Simulation summary

formula & space group & case & functional & remark & result & lab value \\
\hline
anti-CdI2-type Ag$_2$O & - & - & GGA-PBEsol & - & volume per atom 13.9 Å³/atom & Ag2O (Pn-3m): volume = 17.98 Å³/atom (diffraction) \\
Mg2SnSiN4 & I-4 & +3% biaxial strain in the (001) plane & GGA-PBEsol & - & strain energy per atom 8.475 meV per atom; mean in-plane normal stress in the tension-positive convention 3.614 GPa & - \\
MgSn3O4 & P4mm & - & GGA-PBEsol & doubtful: it includes the strain energy of another functional's geometry & heat of formation -1.56 eV atom⁻¹ & - \\
RuHfSn$_2$O$_6$ & Fm$\bar{3}$m, no. 225 & - & GGA-PBEsol & doubtful: the run may have ended in a false, metastable or unconverged electronic or spin state & net magnetization 0.00 Bohr magnetons per atom & - \\
W$_2$S$_3$Se & Cm, no. 8 & uniaxial strain ε = -1.5% along [010] & PBE+D3(BJ) & - & maximum distance from Se to its first-shell neighbors 2.542 angstrom; strain averaged over the two transverse directions 0.304 % & - \\
ZnCa$_2$N$_2$ & I4/mmm, no. 139 & - & r²SCAN & - & volume per atom 15.9 Å³/atom & volume = 16.26 Å³/atom (diffraction) \\
NiPtCo$_2$P$_2$ & P$\bar{6}$2m, no. 189 & - & SevenNet-l3i5 (machine-learned potential) & without LO-TO splitting & maximum zone-center phonon frequency (no LO-TO splitting) 470 cm⁻¹ & - \\
TiHf$_2$N$_3$ & P$\bar{3}$m1, no. 164 & -1.5% (0001) biaxial strain & WC & - & N(E) within ~0.2 eV of E$_F$ 0.329 states/eV per atom & - \\
W$_2$SSe$_3$ & P3m1, no. 156 & - & LDA & - & calculated bandgap energy 0.74 eV & - \\
ZnMg$_2$O$_3$ & P$\bar{6}$m2, no. 187 & - & SevenNet-l3i5 (machine-learned potential) & - & volume per atom 11.5 Å³/atom & - \\
Pb$_3$Pd$_8$Si & P$\bar{6}$m2, no. 187 & - & r²SCAN & - & N(E) within ~0.4 eV of E$_F$ 0.445 states/eV per atom & - \\
Sb & Pm-3m & - & r²SCAN & - & volume per atom 29.4 Å³/atom & volume = 31.55 Å³/atom (diffraction) \\
SnInPt & F$\bar{4}$3m, no. 216 & - & GGA-PBEsol & - & elastic constant C$_{44}$ 33.28 GPa; Poisson's ratio (Voigt–Reuss–Hill average) 0.359; polycrystalline longitudinal sound velocity 3.731 km s⁻¹; polycrystalline shear wave velocity 1.751 km s⁻¹; Debye temperature Θ$_D$ from the average sound velocity 209.8 K & - \\
TiMnO$_2$Br$_2$ & Pmm2, no. 25 & uniaxial strain ε = +2% along [100] & rev-vdW-DF2 & - & volume per atom 18.8 Å³/atom & - \\
Nb2CoInS2 & Pm & +1.5% biaxial strain in the (001) plane & SevenNet-0 (machine-learned potential) & - & strain energy per atom 3.932 meV per atom; mean in-plane normal stress in the tension-positive convention 2.467 GPa & - \\
TiMoN$_2$ & P4/mmm, no. 123 & - & PET-OMAD-S (machine-learned potential) & - & Voigt–Reuss–Hill shear modulus 116.1 GPa; Young's modulus (Voigt–Reuss–Hill average) 308.4 GPa; elastic constant C$_{11}$ 438.4 GPa; elastic constant C$_{12}$ 309.6 GPa; elastic constant C$_{13}$ 146.3 GPa; elastic constant C$_{33}$ 611.3 GPa & - \\